Within GGA-PBEsol, zirconium incorporated on the tungsten sublattice (Zr_W) in TiWP2 (space group P-3m1, trigonal) (1 in every 9 substituted) is found to have a substitution energy of -1.18 eV. FeBi2HfO6 (010) (space group P2_1/c, monoclinic) (d_slab = 6.0 Å) was studied in r2SCAN+rVV10 (remark: doubtful: it includes the strain energy of another functional's geometry), where its γ_surf equals 0.90 J/m2. CaMg6Gd (space group P-6m2, hexagonal) was studied in GGA-PBEsol, where its density of states within about 0.4 eV of the Fermi energy equals 1.055 states/eV per atom, its degree of spin polarisation around E_F equals -34.24 % and its largest atomic spin magnetic moment equals 7.247 μB. Within HSE, P4N6O (space group Pnnm, orthorhombic) is found to have a calculated maximum gap around the Fermi energy of 6.042 eV and a calculated E_gap (HOMO-LUMO) of 6.042 eV. BeZnS2 (010) (space group Pmc2_1, orthorhombic) (d_slab = 6.3 Å) was studied in PET-OMAD-S (machine-learned potential), where its γ_surf equals 0.55 J/m2. Within MACE-MPA-0 (machine-learned potential), the neutral hydrogen interstitial (H_i) in Mg3Sc4Ru (space group P4/mmm, tetragonal) (32-atom supercell, referenced to the pure elements) is found to have a defect formation enthalpy ΔH_f of -0.59 eV. CoTeI (space group C2/m, monoclinic) was studied in rVV10, where its average volume per atom equals 26.7 Å³ per atom. Fe substituting for Se in beta-GaSe (space group P63/mmc) (1 in 16) was studied in rVV10, where its calculated E_gap (HOMO-LUMO) equals 0.000 eV. Within CHGNet 0.3.0 (machine-learned potential), Ti2Cr2C3 (001) (space group C2/m, monoclinic) (d_slab = 9.6 Å) is found to have a γ_surf of 1.30 J/m2. Within GGA-PBEsol, HfTiN2 (space group P63/mmc) is found to have a density of states within about 0.4 eV of the Fermi energy of 0.148 states/eV per atom. Ir2AuZn3 (110) (space group P4/mmm, tetragonal) (d_slab = 6.5 Å) was studied in WC (remark: doubtful: it includes the strain energy of another functional's geometry), where its γ_surf equals 1.78 J/m2. Within HSE, the neutral hydrogen interstitial (H_i) in germanium dioxide (space group Pna2_1, orthorhombic) (24 atoms/cell) is found to have a calculated maximum gap around the Fermi energy of 5.027 eV and a calculated E_gap (HOMO-LUMO) of 0.000 eV. When undoped GeO2 (rutile, P42/mnm) is measured, the optical gap is 5.35 eV (direct-allowed transition). Within PBEsol+DMFT, a thin film exposing the (100) face of BaMnFeP2 (thickness t ≈ 8 Å) is found to have a largest screened d-shell local moment in the paramagnetic phase of 2.964 μB and a highest instantaneous on-site magnetic moment of the d electrons of 3.215 μB. Within HSE, a neutral Al vacancy in AgAlSiTe4 (space group I-4) (35-atom cell, from the pure elements) (remark: doubtful: it includes the strain energy of another functional's geometry) is found to have a defect formation enthalpy ΔH_f of 3.15 eV. gamma′-Ni3Al (space group Pm-3m) was studied in GGA-PBEsol, where its a-axis lattice constant equals 3.519 angstrom. Measurements on it find a = 3.563 Å (295 K). Within MACE-MPA-0 (machine-learned potential), Pd6In2SnSb (space group Pmm2) is found to have a max. Γ phonon freq. (computed cell) of 219.6 cm^-1.